* hexagonal CaSe (P6_3/mmc): HSE06 calculated direct gap Eg^dir 3.52 eV, calculated band gap including spin-orbit coupling 3.06 eV [measured: CaSe (NaCl type, Fm-3m): band gap 3.85 eV (single crystal, 2 K, indirect, X conduction band to Γ valence band); CaSe (phase not stated): smallest direct gap 4.9 eV (2 K, at X)]
* cubic Ni2ZnAl (Fm-3m), (111) slab, no spin: r2SCAN surface energy 2.07 J m-2
* monoclinic Au5Zn (C2/m), (001) slab: r2SCAN work function Φ 5.24 eV
* hexagonal HfTi2Nb2C4As (P6_3/mmc): PBEsol ΔEf -0.88 eV atom⁻¹
* tetragonal Ca3Ga2Te2O12 (I-42d): r2SCAN crystal density 4.89 g/cm3, ΔE vs. competing phases 39 meV/atom, atomisation energy per atom 4.80 eV atom⁻¹
* orthorhombic Pd19Tl5 (Pmm2), (001) slab: RPBE RPBE adsorption energy of O 1.51 eV
* orthorhombic CaSc2O4 (Pnma), (010) slab: G0W0@r2SCAN, with the vacuum from r2SCAN G0W0 ionization potential 6.43 eV, G0W0 electron affinity 0.34 eV
* tetragonal HgBe4Te5 (I-4), interstitial H: the study of a defect (r2SCAN+rVV10, against HSE06's band edges) ΔEf of the defect at midgap under optimal growth conditions for its formation 1.67 eV
* orthorhombic MgScInSe4 (Imma): r2SCAN+rVV10 bulk elastic modulus 63 GPa
* TlInS2-III: r2SCAN+rVV10 mean atomic volume 23.7 Å^3/atom [measured: volume 23.43 Å³/atom (diffraction)]
* ZrMo3N6 (P63/mcm): PBEsol crystal density 7.51 g/cm3, ΔE vs. competing phases 16 meV/atom, DOS(EF) 0.36 per eV per atom
* V3S4 (C2/m), (001) surface: the study of adsorption in HSE06+D4 (starting from r2SCAN's structures) ΔE_N* (HSE06+D4) -0.94 eV
* Bi2MgO6 (P-31m), (0001) surface, slab: large: the study of adsorption in HSE06 (starting from r2SCAN's structures) (remark: at this coverage) OH adsorption energy (HSE06) 2.82 eV
* CrB-type ZrSi: r2SCAN rigidity modulus 98 GPa, E 242 GPa
* tetragonal Ru2AlSi2 (P4/mmm), (110) slab: r2SCAN work function Φ 4.79 eV
* Mg2Co3Ni9P7 (P-6), (10-11) surface: RPBE RPBE adsorption energy of C 2.65 eV
* tetragonal Ba2La7As3S6 (I4/mmm), (001) slab: r2SCAN work function Φ 1.22 eV
* triclinic Ag16B15NO32 (P1): r2SCANh mean atomic volume 14.4 Å^3/atom
* LiAgAuTaO4 (P2/c): HSE06 calculated direct gap Eg^dir 2.49 eV, calculated band gap including spin-orbit coupling 2.37 eV, crystal density 8.86 g/cm3, ΔE vs. competing phases 24 meV/atom
* Nb3OsN (Im-3): r2SCAN ΔEf -0.61 eV atom⁻¹
* HgZr(BO3)2 (R-3): r2SCAN rigidity modulus 36 GPa, E 99 GPa
* triclinic Fe12SiO4(PO4)7 (P1): r2SCAN+U (remark: the magnetic order is undecided) magnetic moment 0.02 μ_B/atom
* tetragonal Ba2CaZn2 (I4/mmm), (001) slab: r2SCAN (remark: on (001), with the saddle 0.44 eV below the gas) r²SCAN barrier height Eb for dissociative chemisorption of gaseous N2 0.00 eV
* BaH2S4 (P21): rev-vdW-DF2 ΔEf -0.72 eV atom⁻¹
* orthorhombic SrIn2Se4 (Pnma): r2SCAN+rVV10 rigidity modulus 27 GPa, E 72 GPa
* orthorhombic Ni2Ir3Zn3 (Cmmm): r2SCAN mean atomic volume 13.0 Å^3/atom
* trigonal Gd5Rh11 (P3m1): r2SCAN (remark: the magnetic order is undecided) maximum atomic magnetic moment μ_max 7.11 μB, magnetization 1.44 T, abs((N_↑ − N_↓)/(N_↑ + N_↓)) at EF 15 %, energy by which FM order is favored over the best competing order 3 meV per magnetic atom
* orthorhombic Cs3Mo5RuSb3Se3 (Amm2): HSE06 calculated energy band gap 0.60 eV
* trigonal Ta7N9 (P321), (01-11) slab: r2SCAN surface energy 2.09 J m-2
* monoclinic Ni4Pt5 (C2/m): r2SCAN ΔEf -0.09 eV atom⁻¹
* cubic Lu3Cu3Sb4 (I-43d): r2SCAN magnetic moment 0.00 μ_B/atom
* cubic Sb4SiS8 (F-43m): r2SCAN crystal density 3.80 g/cm3, ΔE vs. competing phases 49 meV/atom, atomisation energy per atom 3.32 eV atom⁻¹